Li2GeS3 (Imm2)
functional: r2SCAN
orientationally averaged effective hole mass (harmonic average): 1.076 m₀

tetragonal GaInMg₆Sr (P4mm)
functional: r2SCAN
enthalpy of formation: -0.20 eV per atom

Cs3Au3P2 (R-3m)
functional: PBEsol
remark: doubtful
mean high-frequency relative permittivity: 7.462
n_avg (long-wavelength limit, mean over directions): 2.732

AlSe (Fm-3m)
functional: rev-vdW-DF2
cell volume per atom: 20.3 A^3/atom

tetragonal SnCs₂Cl₂I₂ (I4/mmm), (100)-plane biaxial strain: +1.6%
functional: HSE06
lowest ω_opt(Γ) (< 0 if imaginary): -97.75 1/cm

orthorhombic Al₃CuRu₂ (Cmmm)
functional: r2SCAN
average DOS within approximately ±0.2 eV of the Fermi level: 0.299 states/eV per atom
polarization-averaged intraband plasma energy: 4.471 eV
(ρλ)_avg over directions: 16.18 10⁻¹⁶ Ω m²

AuNiTe2 (R-3m)
functional: AM05
theoretical VBM–CBM gap: 0.00 eV

Ir6Zn3AlGa2 (Immm)
functional: HSE06
average DOS within approximately ±0.4 eV of the Fermi level: 0.193 states/eV per atom
Ir₂ZnGa–Ir₂ZnAl mixing energy (Fm-3m endmembers as reference): -1.293 meV/atom

hcp gold (P6₃/mmc), +0.5% [11-20] uniaxial strain
functional: EAM (force field)
cell volume per atom: 16.8 A^3/atom
expt.: unstrained Au (P63/mmc): volume 17.77 Å³/atom (diffraction)

hexagonal CuSrGe (P6₃/mmc)
functional: LDA
average DOS within approximately ±0.2 eV of the Fermi level: 0.795 states/eV per atom

tetragonal Ga₄AsP₂Sb (I-4)
functional: AM05
electron effective mass m*: 0.06 m₀

MgSi (Pnma)
functional: r2SCAN+SOC
cell volume per atom: 18.9 A^3/atom

monoclinic NbBiBa₂O₆ (C2/m)
functional: r2SCAN
cell volume per atom: 15.8 A^3/atom

orthorhombic Zn₃CdSeS₃ (Amm2)
functional: r2SCAN
cell volume per atom: 21.7 A^3/atom

trigonal PtNbHfS₆ (P3m1)
functional: rVV10
elastic stiffness c33: 44.09 GPa
elastic stiffness c44: 14.22 GPa
Poisson's ratio (Voigt–Reuss–Hill average): 0.241

monoclinic SnSi₅ (P2/m)
functional: r2SCAN
enthalpy of formation: 0.09 eV per atom